Calculated properties

Cd2OTe (space group I-42d) (+3% biaxial strain in the (001) plane, other dimensions held) was studied in optB88-vdW, where its computed band-gap energy equals 0.0 eV.
Within TPSSh, GaIn2NaI4 (space group P2/m, no. 10) is found to have a computed band-gap energy of 1.9 eV.
Measurements on ZnTe (F-43m) find a band gap of 2.26 eV (298 K). Within HSE, ZnTe (space group P63mc, no. 186) is found to have a computed band-gap energy of 2.2 eV.
WSe2O (space group P4/mmm) was studied in HSE, where its computed band-gap energy equals 0.0 eV.
Experimentally, BiInS3 (Pnma) has a band gap of 1.3 eV (film, 500 nm, optical absorption). BiInS3 (space group P21/m) was studied in r2SCAN-L, where its computed band-gap energy equals 1.5 eV.
Within HSE06+D3, TeS2 (space group R-3m, no. 166) (-1% isotropic strain within the (0001) plane) is found to have a computed band-gap energy of 1.0 eV.
Experimentally, Ag2GeS3 (Cmc21) has a band gap of 1.98 eV (optical absorption edge). Ag2GeS3 (space group Cmc21) was studied in HSE, where its computed band-gap energy equals 1.6 eV.
Within HSE, Zn3Hg2Cd3S8 (space group P3m1, no. 156) (at 1.5 gigapascals) is found to have a computed band-gap energy of 1.6 eV.
Within HSE, Al3BSb3As (space group Amm2) is found to have a computed band-gap energy of 0.8 eV.
RhNi3Ta2 (space group R-3m, no. 166) was studied in r2SCAN-L, where its computed band-gap energy equals 0.0 eV.
Measurements on GeO2 (P42/mnm) find a band gap of 4.6 eV (rutile). Within PBEsol+D3(BJ), rutile GeO2 (space group P42/mnm) is found to have a computed band-gap energy of 1.4 eV.
CaAuAs (space group P63mc) (on the lattice of CaAuSb) was studied in HSE, where its computed band-gap energy equals 0.0 eV.
Measurements on FeSe2 (Pnnm) find a band gap of 1.0 eV (orthorhombic). Within GGA-PBEsol, marcasite-type FeSe2 (space group Pnnm) is found to have a computed band-gap energy of 0.3 eV.
Within PBEsol+D3, Sn2S3Se (space group P-1) (+1.6% biaxial strain in the (100) plane, other dimensions held) is found to have a computed band-gap energy of 0.8 eV.
Within HSE, SnZn2O4 (space group I-42m, no. 121) is found to have a computed band-gap energy of 2.8 eV.
InAl (space group Pmmn) was studied in HSE, where its computed band-gap energy equals 0.0 eV.
SnGeSeTe (space group P21/m, no. 11) was studied in B3LYP, where its computed band-gap energy equals 1.1 eV.
GaTlCdSe2Te2 (space group C2, no. 5) (fixed CdInGaSe2Te2 cell) was studied in HSE, where its computed band-gap energy equals 1.2 eV.
Within mBEEF, GaZnHfMg (space group Pmmm, no. 47) is found to have a computed band-gap energy of 0.0 eV.
PtHf2Se3STe2 (space group Cm, no. 8) was studied in rVV10, where its computed band-gap energy equals 0.2 eV.
AlCsSi (space group P63/mmc, no. 194) was studied in PBEsol+SOC (remark: doubtful: the gap is so narrow that the bands may be crossed or inverted), where its computed band-gap energy equals 0.0 eV.
Within HSE, Pt5Cr (space group P-62m, no. 189) (remark: not the ground state) is found to have a computed band-gap energy of 0.0 eV.
LiGeP2 (space group I-42d, no. 122) was studied in WC, where its computed band-gap energy equals 0.0 eV.
Within HSE, ZrCoNiZn (space group F-43m) (+0.5% uniaxial strain along [111]) is found to have a computed band-gap energy of 0.0 eV.
Within DFT-LDA, Al2GaN2P (space group P3m1, no. 156) is found to have a computed band-gap energy of 0.0 eV.
Within HSE, Zn2Ca2SiAs (space group P-6m2, no. 187) is found to have a computed band-gap energy of 0.0 eV.
In the lab, unstrained Ti4Bi2O11 (monoclinic, C2/c) shows an optical gap of 3.24 eV (powder, UV-Vis diffuse reflectance). beta-Ti4Bi2O11 (+1% isotropic strain within the (001) plane) was studied in HSE, where its computed band-gap energy equals 3.6 eV.
InKRb2Br4 (space group P2/m, no. 10) (under uniaxial strain of +2% in the [001] direction, other dimensions fixed) was studied in HSE, where its computed band-gap energy equals 3.9 eV.
IrKF6 (space group R-3m, no. 166) was studied in HSE, where its computed band-gap energy equals 1.9 eV.
CoFe2B2 (space group P2/m, no. 10) was studied in DFT-LDA, where its computed band-gap energy equals 0.0 eV.
SnBa3S4 (space group Pmm2, no. 25) (at 2 gigapascals) was studied in GGA-PBEsol, where its computed band-gap energy equals 0.9 eV.
Ir2Nb3Zr3 (space group R32, no. 155) was studied in HSEsol+SOC, where its computed band-gap energy equals 0.0 eV.